DFT results

AlScY$_2$S$_6$ (space group R3) by r2SCAN+D3(BJ) => calculated band gap 2.27 eV
BeSrAsH (space group P3m1) by HSE06 => calculated band gap 2.17 eV
GaInAu$_2$Te$_4$ (space group I$\bar{4}$), at 8 GPa by HSEsol => calculated band gap 0.64 eV
PbSi$_2$CGe$_2$ (space group P3m1) by r2SCAN => calculated band gap 0.00 eV
ZnCdSSe (space group P3m1) by SCAN0 => calculated band gap 3.12 eV; vs experiment: Cd0.5Zn0.5S0.5Se0.5 (wurtzite, P63mc): band gap = 2.45 eV (film, 300 K, optical transmission)
SrBa$_2$S$_3$ (space group P$\bar{3}$m1) by SOGGA11-X => calculated band gap 4.94 eV
Al$_5$Ag (space group C2/m), on the lattice of NiAl5 by HSE06 => calculated band gap 0.00 eV
Zn$_3$Se$_2$Te (space group Imm2), +3% biaxial strain in the (001) plane by HSE06 => calculated band gap 2.03 eV
AgNaO$_2$ (space group C2/c) by HSE06 => calculated band gap 2.73 eV
Ga$_4$PAs$_2$Sb (space group P$\bar{4}$2m) by r2SCAN+rVV10 => calculated band gap 0.50 eV
Ti$_2$ScNaO$_6$ (space group R3) by HSE06 => calculated band gap 4.89 eV
CuAg$_2$Mg (space group I4/mmm), -2.4% biaxial strain in the (110) plane by LDA (VWN) => calculated band gap 0.00 eV
HfVB2 (space group Amm2) by HSE06 => calculated band gap 0.00 eV
AgPdZn$_3$ (space group C2/c), at 7.5 GPa by HSE06 => calculated band gap 0.00 eV
Zn$_2$MgSe$_3$ (space group I$\bar{4}$m2), -3% biaxial strain in the (001) plane by GLLB-SC => calculated band gap 2.99 eV
spinel germanium(IV) nitride by AM05 => calculated band gap 2.11 eV
AgCu (space group Pmma) by LDA (VWN) => calculated band gap 0.00 eV
Lu$_2$Ba$_3$S$_6$ (space group I4/mmm) by vdW-DF2 => calculated band gap 1.54 eV
orthorhombic lanthanum yttrium oxide, at 9 GPa by B3LYP => calculated band gap 6.69 eV
ZnAg$_3$V$_2$ (space group P4/mmm), on the lattice of V2Pt3Zn by HSE06 => calculated band gap 0.00 eV
Ga$_2$Na$_2$S$_3$Se (space group R3m) by HSE06+D3(BJ) => calculated band gap 0.00 eV
AgTeF$_6$ (space group Fm$\bar{3}$m), +0.8% biaxial strain in the (111) plane by HISS => calculated band gap 0.00 eV
Sn$_2$YLa (space group P4/mmm) by r2SCAN+SOC => calculated band gap 0.00 eV
AlIn$_2$N$_3$ (space group P$\bar{3}$m1), at 9 GPa by HSE06 => calculated band gap 2.61 eV
Mn$_3$HgSTe$_3$ (space group Amm2), on the lattice of HgZn3STe3 by PBEsol => calculated band gap 0.00 eV
Cu$_4$CdCaO$_6$ (space group Pmm2) by PBEsol => calculated band gap 0.00 eV
TlMgRbF$_4$ (space group I4mm), -1.2% biaxial strain in the (001) plane by PBE0+SOC => calculated band gap 5.70 eV
NiCo$_4$Fe (space group P3m1) by r2SCAN => calculated band gap 0.00 eV
Cd$_2$Ni$_3$W (space group P4/mmm) by PBEsol => calculated band gap 0.00 eV
Cs2PoBrCl5 (space group #107) by TASK => calculated band gap 4.11 eV
HfBi$_2$MgO$_6$ (space group R3), +4.5% shear strain between [11-20] and [0001] by SCAN => calculated band gap 3.46 eV
Al$_4$InSb$_4$As (space group Cm) by PBEsol+D3(BJ) => calculated band gap 0.83 eV